Calculated properties

thallium metaborate (No. 167) | r2SCAN+rVV10 | E_f: -1.9 eV atom⁻¹
MgPd4 (No. 87), (3 1 0)-oriented surface | r²SCAN | surface energy per unit area: 1.6 J/m2
RhSnCl5 (P21), (10-1) surface | r²SCAN | surface energy per unit area: 0.0 J/m2
Zn6Ti13O32 (No. 146) | r²SCAN | self-trapping energy E_ST for electrons: 0.45 eV | self-trapped electron level depth: 1.25 eV | Ti-site electron polaron level below the conduction band edge: 1.25 eV
orthorhombic yttrium trifluoride, gap: HSE06, wavelength: 589, thickness: 500 | r²SCAN | calculated Kane parameter E_p for the transition across the lowest direct bandgap: 0.02 eV
Zr3V2Si3C (No. 193), (11-20)-oriented surface | r²SCAN | surface energy per unit area: 2.2 J/m2
Y3Ni2RhSb3 (No. 44), (1 3 0)-oriented surface, spin-restricted | r²SCAN | work function: 3.8 eV
Zr2S (No. 62), (0 0 1)-oriented surface | r2SCAN+rVV10 | work function: 3.6 eV
LiBiTeO6 (No. 102) | r2SCAN+rVV10 | mean atomic volume: 12 Å³ per atom
Zr3Al2 (No. 136), compare: mixture | BEEF-vdW | formation energy calculated with the BEEF-vdW functional: -0.409 eV atom⁻¹ | BEEF-vdW ensemble standard deviation of the formation energy: 0.024 eV atom⁻¹ | spread of ΔE = E − E(competing-phase mixture): 32 meV atom⁻¹ | fraction of ensemble samples in which its formation from the competing phases is energetically favourable: 14 % [expt.: formation enthalpy = -245 kJ/mol (tetragonal Al2Zr3 type (tP20), 298 K, solution calorimetry in liquid Al)]
barium nickel pyrophosphate (No. 14) | r2SCAN+U | shear modulus of elasticity: 38 GPa | Young's modulus E: 96 GPa
tau-boride Ni21Sn2B6 | r²SCAN | largest local moment: 0.63 Bohr magnetons | μ_0M: 0.06 T | spin polarization ratio at the Fermi energy (absolute value): 15 % | energetic preference for ferromagnetism over the lowest-lying alternative ordering: 24 meV per magnetic atom
Ba2Sr2ZrW3O6N6 (No. 9), (0 1 0)-oriented surface | r2SCAN+rVV10 | semi-local DFT ionization potential (IP): 1.28 eV | electron affinity (semilocal DFT): 0.20 eV
Li4Cu2Zn7Al4Se16 (No. 121) | r²SCAN | mean atomic volume: 22 Å³ per atom
MgGa2GeP4 (No. 31) | r²SCAN | E_f: -0.4 eV atom⁻¹
TaNb2Au2C2 (No. 166) | r²SCAN | shear modulus of elasticity: 89 GPa | Young's modulus E: 234 GPa
Ti8Si16O47Se (No. 1) | r2SCANh | E_f: -3.1 eV atom⁻¹
B6Sb (No. 166) | r²SCAN | bulk modulus: 167 GPa
Lu15AgTi16O56 (No. 12) | r²SCAN | magnetic moment per atom: 0.0 μB/atom
CuPd7S8 (No. 81) | r²SCAN | magnetic moment per atom: 0.0 μB/atom
La2CoHfO6 (No. 14) | r2SCAN+U+rVV10 | largest local moment: 2.63 Bohr magnetons | μ_0M: 0.00 T | energetic preference for ferromagnetism over the lowest-lying alternative ordering: -2 meV per magnetic atom
RaAc7Sb5Te2Se (No. 123), (0 0 1)-oriented surface | r2SCAN+rVV10 | surface energy per unit area: 0.4 J/m2
BiGaO3 (Pcca), (001) surface | r²SCAN | surface energy per unit area: 0.7 J/m2
HfO2 (Pca21) | r²SCAN | calculated band gap E_g: 4.9 eV [expt.: HfO2 (phase not stated): band gap = 6.0 eV (gate dielectric)]
sodium lanthanum titanate (No. 65), (0 0 1)-oriented surface | r²SCAN | surface energy per unit area: 1.1 J/m2
Pt3AlGeSi (P21/c), (100) surface, slab: large | BEEF-vdW, on RPBE's structures | BEEF-vdW hydrogen adsorption energy E_ads: -0.06 eV | ΔE_CO* (BEEF-vdW): -0.65 eV | difference in adsorption energies (H minus CO) at the BEEF-vdW level: 0.60 eV
AgHgF3 (No. 161) | r²SCAN | shear modulus of elasticity: 14 GPa | Young's modulus E: 39 GPa
GdGaAl22Ge6O48 (No. 1) | r²SCAN | mean atomic volume: 10 Å³ per atom
LaPd4As2 (P42/mnm) | r²SCAN | D_calc: 9.50 g cm⁻³ | decomposition energy ΔE_d (compound minus competing phases): -9 meV atom⁻¹ | cohesive energy per atom: 4.55 eV atom⁻¹ | total density of states (TDOS) at E_F: 0.60 per eV per atom
La3Y2Al3O12 (Ia-3d) | r²SCAN | magnetic moment per atom: 0.0 μB/atom
CsTh2As3 (No. 194) | r2SCAN+rVV10 | shear modulus of elasticity: 27 GPa | Young's modulus E: 69 GPa
Bi2MgO4 (P21/c) | r2SCAN+rVV10 | weighted surface energy of the Wulff shape: 0.72 J/m2 | largest {hkl} Wulff area fraction: 57 % | equilibrium crystal shape (ECS) flatness: 1.01 | equilibrium crystal shape (ECS) elongation: 1.53 | degree of sphericity of the equilibrium crystal habit: 0.88 | ΔE_f (5 nm particle): -1.714 eV atom⁻¹